Crystal, Space group, System, measured, Theory, Remark, Result
ordered In0.8Ga0.2P0.8As0.2, "I-4m2, #119", -, -, PBEsol, -, G_VRH 33.49 GPa; VRH-averaged elastic modulus E 86.13 GPa; C11 118.9 GPa; C12 29.43 GPa; C13 52.35 GPa
In2RuAlO6, R-3, on the lattice of Bi2RuAlO6, -, rSCAN, -, calculated energy band gap 0.00 eV
CoPt3Al12, "P4/mmm, #123", "ε_biax = -2.25% in the (001) plane, all other strains zero", -, r2SCAN, doubtful, total energy per atom referenced to zero strain 16.79 meV per atom
Ti3VN2, "Imma, #74", -, -, PBEsol, -, lattice parameter a 5.928 Å; cell parameter along the b axis 6.941 Å; c 6.756 Å; density 5.318 g/cm3; ⟨d_NN⟩ 2.015 Å
ordered Mg0.2Hg0.8S0.6Te0.4, "R3m, #160", -, -, PET-OMat-S (machine-learned potential), -, G_VRH 12.53 GPa; VRH-averaged elastic modulus E 34.07 GPa; C11 57.35 GPa; C12 32.09 GPa; C13 28.52 GPa; C33 70.73 GPa
Zr6Sn3N2, "C2/m, #12", -, -, r2SCAN, -, mean atomic volume 19.4 Å³/atom
YGaO3, "R3c, #161", -, -, r2SCAN, -, heat of formation -2.99 eV/atom
SbGaS2Se, "Cm, #8", -, -, PET-OMat-S (machine-learned potential), -, mean atomic volume 30.2 Å³/atom
Nb2Mn3Au, P63/mmc, -, -, PBEsol, -, mean atomic volume 13.8 Å³/atom
3R-tantalum diselenide, -, 4 GPa, "TaSe2 (R3m) at ambient pressure: band gap = 0 eV (a metal, no gap)", LDA, -, calculated energy band gap 0.00 eV
Ce2N2Cl5, "Cmmm, #65", -, -, HSE06, -, calculated energy band gap 0.00 eV
Cs2FeBrF6, "I4/mmm, #139", under uniaxial strain of +2.4% in the [110] direction, -, HSE06, -, highest spin magnetic moment among all atomic sites 4.323 Bohr magnetons; total energy per atom referenced to zero strain 0.972 meV per atom; uniaxial stress (tension positive) 0.771 GPa
Cu3AuSn6, "R-3m, #166", at the lattice parameters of Pd3AuSn6, -, PBEsol, -, calculated energy band gap 0.00 eV
YbRu3B2, "P6/mmm, #191", -, -, r2SCAN, doubtful: two programs disagree under PBEsol, electronic DOS in a window of about ±0.2 eV centered on the Fermi energy 0.922 states/eV per atom
HgMg2S2Te, P3m1, +0.5% uniaxial strain along [0001], -, PBEsol, -, total energy per atom referenced to zero strain 0.108 meV per atom; uniaxial stress (tension positive) 0.277 GPa
Mg2AlBiO6, "R3, #146", "ε_biax = +1.6% in the (0001) plane, all other strains zero", -, HSE06, -, effective mass of electrons 0.41 m_0
ordered Cu2Zn0.5Cd0.5AlTe4, "Amm2, #38", "(001) biaxial strain, ε = +0.5%", -, r2SCAN, -, mean atomic volume 27.9 Å³/atom
CsH3Cd2S2O10, "C2/m, #12", -, -, AM05, -, effective mass of electrons 0.48 m_0
TiInCl6, "R-3, #148", -, -, LDA, without LO-TO splitting, ω_max(Γ) 294 1/cm
In3AlNAs3, R3m, -, -, PBEsol, -, electronic DOS in a window of about ±0.2 eV centered on the Fermi energy 0.109 states/eV per atom
Sc5CuSe6S2, "R3m, #160", "(0001) biaxial strain, ε = +0.5%", -, PBEsol, -, total energy per atom referenced to zero strain 0.298 meV per atom; average of the two in-plane principal stresses (tension taken as positive) 0.488 GPa
Sn2Pb3Se2Te3, Imm2, -, -, HSEsol, -, calculated lowest direct bandgap 0.242 eV
La4AgZn2Al, "C2/m, #12", C2/m ordering, -, PET-OMAD-S (machine-learned potential), doubtful: it relaxed to a cell whose proportions differ from the given one's by over 8%, mean atomic volume 25.5 Å³/atom
BaMoBiO6, "P312, #149", at the lattice parameters of BaMoSbO6, -, HSE06, -, electronic DOS in a window of about ±0.2 eV centered on the Fermi energy 0.171 states/eV per atom
Rh2CoSb, "I4/mmm, #139", -, -, PBEsol, -, μ_orb of the most magnetic element 0.135 Bohr magnetons
Al6PSb5, "Pmmm, #47", -, -, BEEF-vdW, -, mean atomic volume 21.5 Å³/atom
HfZrCo2Pd2Zn2, P-4m2, -, -, PBEsol, -, density 10.45 g/cm3; ⟨d_NN⟩ 2.662 Å; lattice parameter a 4.445 Å; c 5.880 Å; mean distance d_avg of the 8 nearest atoms from the Pd site 2.665 Å
Sc2Fe2CSn2, "C2/m, #12", FM ordering, -, r2SCAN, -, heat of formation -0.38 eV/atom
Ta5Al, "Cmmm, #65", "+2.25% [010] uniaxial strain, lateral dimensions fixed", -, MACE-MPA-0 (machine-learned potential), -, total energy per atom referenced to zero strain 7.237 meV per atom; uniaxial stress (tension positive) 5.687 GPa
Ga2AlAs3, I-4m2, -, -, r2SCAN, -, mean atomic volume 22.8 Å³/atom
CeMnNiGe2, I-4m2, -, -, LDA, -, total magnetic moment per atom 0.66 μB/atom
ScPd5As, "P4/mmm, #123", -, -, LDA, -, heat of formation -0.74 eV/atom